Crystal & Space group & System & experimental value & Method & Remark & Result \\
\hline
CdCuGe & Ima2 & (010) surface, 6.3 Å film & - & PBEsol & - & surface formation energy 0.88 J/m^2 \\
Fe5Co3 intermetallic & Im-3m & - & - & PBEsol & - & spin polarization near the Fermi level -38.58 %; largest on-site spin moment 2.696 Bohr magnetons \\
yttrium scandium indium nitride (YScInN3) & I4mm & (110) facet, slab thickness = 9.4 Å & - & PET-OMat-S (machine-learned potential) & - & surface formation energy 0.79 J/m^2 \\
cadmium tin arsenide (CdSnAs2) & R-3m & - & - & WC & - & density of states N(E) averaged over approximately EF ± 0.2 eV 0.544 states/eV per atom; average Fermi velocity 7.920 10⁵ m/s \\
BaSrHf2O6 & Fm-3m & - & - & MACE-MPA-0 (machine-learned potential) & - & heat of formation -3.52 eV per atom \\
TiRu2Al intermetallic & P4/mmm & - & - & PBEsol & - & a 3.019 Å; lattice constant c 5.997 Å; calculated density 8.413 g/cm3; average nearest-neighbour interatomic distance 2.605 Å; closest atom–atom distance 2.600 Å \\
A15 V3Ir & - & neutral missing vanadium atom, periodic cell with 32 atoms & - & r²SCAN & - & average outward relaxation of the first-neighbor shell around the defect -0.022 Å; maximum displacement of a host atom from its unrelaxed position 0.113 Å \\
tolbachite (CuCl2) & C2/m & 2D slab, 4-layer slab & - & PBE+D3(BJ) & - & magnetic moment per atom 0.33 Bohr magnetons per atom \\
NbSi4C5 & Cm & B dopant on a C site (next to 4 Si), site fraction 1/25 & - & PET-MAD-S 1.6 (machine-learned potential) & - & substitution energy 1.25 eV \\
ZrNBr & Pmmn & neutral Br vacancy, 24-atom cell & - & r2SCAN+D3(BJ) & doubtful: the moment doesn't fit the electron count, so bands are partly filled on this k-mesh & calculated maximum bandgap in the neighbourhood of the Fermi energy 2.000 eV; calculated E_gap (HOMO-LUMO) 0.000 eV \\
t-Na3PS4 & - & - & - & PBE+D3 & - & heat of formation -1.09 eV per atom \\
HfSiO4 & I41/amd & (110) facet, slab thickness = 4.6 Å & - & PET-OMat-S (machine-learned potential) & - & surface formation energy 1.21 J/m^2 \\
Na6SiTe & P-6m2 & - & - & PBE & - & heat of formation -0.26 eV per atom \\
iridium rhodium oxide (IrRhO4) & Cmmm & - & - & r²SCAN & doubtful: it includes the strain energy of another functional's geometry & heat of formation -0.94 eV per atom \\
Ca2AsCl & P3m1 & Cu dopant on a Ca site (6-fold site), +1.5% biaxial strain in the (0001) plane (indexed on the ordered cell), 1 in 18 & - & PBEsol & - & a 4.377 Å; lattice constant c 7.207 Å; average of the 6 shortest interatomic distances from the doping site 2.736 Å; change in average atomic volume 0.712 % \\
GeIn3SbSe7 & P3m1 & neutral Se vacancy (site 4 of 7), 36-atom cell, from the pure elements & - & LDA & doubtful: it includes the strain energy of another functional's geometry & ΔEf 1.69 eV \\
ordered Mg0.5Cd0.25Zn0.25O & P3m1 & (11-20) facet, slab thickness = 6.7 Å & - & PBE & - & ionization energy 5.70 eV \\
ordered Ba1.5Sr0.5ZrSnO6 & I4mm & - & - & PBE0+D3(BJ) & - & calculated E_gap 4.87 eV \\
scandium bismuth gallium oxide (ScBiGa2O6) & R3 & - & - & PBEsol & - & incompressibility 154 GPa \\
Ga3Al2P2As3 & Imm2 & (100) surface, 4.0 Å film & - & PBE & - & ionization energy 5.53 eV \\
Ti & - & slab cut parallel to the (0001) plane, ca. 9 Å thick, outermost titanium exchanged for tantalum & - & PBE & - & E_vac − EF 4.91 eV \\
molybdenum rhenium tin sulfide (MoReSn2S8) & P3m1 & neutral missing S atom (site 2 of 8), periodic cell with 36 atoms & - & LDA & - & density of states N(E) averaged over approximately EF ± 0.4 eV 0.347 states/eV per atom \\
ordered Ga1.5Al0.5O3 & R3 & - & Ga1.5Al0.5O3 (alloy, monoclinic beta, C2/m): band gap = 5.15 eV (film, XPS energy loss onset) & LDA & - & calculated maximum bandgap in the neighbourhood of the Fermi energy 3.200 eV; calculated E_gap (HOMO-LUMO) 3.200 eV \\
Nb4CN & P21/m & (010) facet, slab thickness = 9.3 Å & - & r²SCAN & - & E_vac − EF 3.43 eV \\